First-principles data

When trigonal Sn₃TiSe₈ (#164) (-2% uniaxial strain parallel to [11̄00]) is calculated with MACE-MPA-0+D3(BJ) (machine-learned potential), the energy relative to the unstrained cell is 2.690 meV/atom and the uniaxial stress, positive in tension is -1.744 GPa. We ran LDA on Rb4CrS4 (P-43m) (remark: doubtful: it includes the strain energy of another functional's geometry) and found that its formation energy is -1.01 eV per atom. We ran PBE on zinc-blende GaN (F-43m) (at 4 GPa) and found that its static dielectric constant is 10.6. Measurements on GaN (zincblende, F-43m) at ambient pressure find a static permittivity of 9.3. When NaCl-type strontium sulfide is calculated with PBEsol, the calculated band gap is 2.30 eV. When it is measured, the band gap is 4.1 eV. We ran r2SCAN on h-boron nitride (remark: doubtful: it includes the strain energy of another functional's geometry) and found that its formation energy is -1.37 eV per atom. As measured, it has a formation enthalpy of -59.97 kcal/mol (hexagonal, 298 K, fluorine combustion calorimetry). We ran MACE-MPA-0 (machine-learned potential) on cubic MgLi₂ (#227) and found that its shear modulus (Hill average) is 10.67 GPa, its Young's modulus (Hill average) is 27.41 GPa, its elastic constant C11 is 33.33 GPa, its elastic constant C12 is 15.12 GPa, its elastic constant C44 is 11.86 GPa and its Poisson's ratio (Hill average) is 0.284. When NaAgCl2 (P4/mmm) (+2.4% biaxial strain in the (110) plane, other dimensions held) is calculated with PBEsol, the energy relative to the unstrained cell is 5.808 meV/atom and the mean in-plane stress, positive in tension is 1.921 GPa. When tetragonal SnPbTe₂ (#123) (+2.4% uniaxial strain parallel to [001]) is calculated with r2SCAN+SOC, the volume is 34.3 Å³ per atom. When hexagonal silica (#180) is calculated with TPSS, the calculated band gap is 5.79 eV. In experiments on SiO2 (amorphous, fused silica), the band gap is 9.0 eV (298 K). When B2 rubidium bromide (+2.25% uniaxial strain parallel to [110]) is calculated with GW (G0W0@PBE), the calculated band gap is 6.43 eV. Experimentally, unstrained RbBr (Fm-3m) has a band gap of 7.7 eV (single crystal). When orthorhombic Zn₉Cd (#38) (at 2.5 gigapascals) is calculated with PET-MAD-S 1.6 (machine-learned potential) (remark: doubtful: it relaxed to a cell whose proportions differ from the given one's by over 8%), the volume is 14.6 Å³ per atom. When trigonal Al₅YN₆ (#156) ((112̄0) in-plane biaxial strain of +3%) is calculated with HSE06@PBE, the calculated band gap is 3.59 eV. When a sheet of Mo2S3Se (-0.75% uniaxial strain along a shortest lattice vector) is calculated with r2SCAN, the energy relative to the unstrained cell is 0.742 meV/atom and the uniaxial stress, positive in tension is -0.972 N/m. We ran r2SCAN on an ultrathin sheet of W₂Te₃S (+3% equibiaxial in-plane strain) (remark: doubtful) and found that its electron affinity is 4.23 eV. We ran PBE+D3(BJ) on rhombohedral SnSSe (#160) and found that its density is 5.626 g/cm³, its mean distance to the nearest neighbour is 2.711 Å, its lattice constant a is 3.729 Å, its lattice constant c is 16.89 Å and its mean distance from the Sn site to its 6 nearest neighbours is 2.727 Å. We ran PET-MAD-S 1.6 (machine-learned potential) on cubic Al₂W (#225) and found that its volume is 18.4 Å³ per atom. When Hg2SeTe (P4/mmm) is calculated with PBEsol, the volume is 25.1 Å³ per atom. We ran optB88-vdW on rock-salt indium nitride (#225) (remark: without LO-TO splitting) and found that its highest zone-center phonon is 238 cm⁻¹. Measurements on InN (F-43m) find a highest zone-centre phonon of 457 cm⁻¹ (film, Raman scattering). When rhombohedral NbInS₄ (#166) is calculated with PBE (remark: doubtful: it includes the strain energy of another functional's geometry), the formation energy is -0.50 eV per atom. We ran rev-vdW-DF2 on rhombohedral carbon (#166) ((0001) in-plane biaxial strain of -1%) and found that its lowest optical phonon at the zone centre (negative if imaginary) is 16.84 cm⁻¹. When monoclinic Pt₂GeSi (#11) ((010) in-plane biaxial strain of -1.5%) is calculated with PBEsol, the lattice constant a is 5.575 Å, the lattice constant b is 3.709 Å, the lattice constant c is 5.960 Å, the density is 13.23 g/cm³, the mean distance to the nearest neighbour is 2.437 Å and the shortest distance from Si to its first shell of neighbours is 2.401 Å. When trigonal AlCdCuO₃ (#156) is calculated with MACE-MPA-0 (machine-learned potential), the lowest optical phonon at the zone centre (negative if imaginary) is -95.10 cm⁻¹. When trigonal Mo₂WS₄Se₂ (#156) (+1.5% uniaxial strain parallel to [11̄00]) is calculated with rev-vdW-DF2, the mean transverse strain is -0.353 %. We ran PBE on orthorhombic zirconium monosilicide (#63) and found that its density is 4.791 g/cm³, its mean distance to the nearest neighbour is 2.753 Å, its lattice constant a is 3.741 Å, its lattice constant b is 6.466 Å, its lattice constant c is 6.838 Å and its mean distance from the Zr site to its 10 nearest neighbours is 3.082 Å. In the lab, ZrSi (Cmcm) shows a = 3.764, b = 9.917, c = 3.748 Å (diffraction, on the paper's own axes). In the lab, ZrSi (FeB type, Pnma) shows a density of 5.66 g/cm³.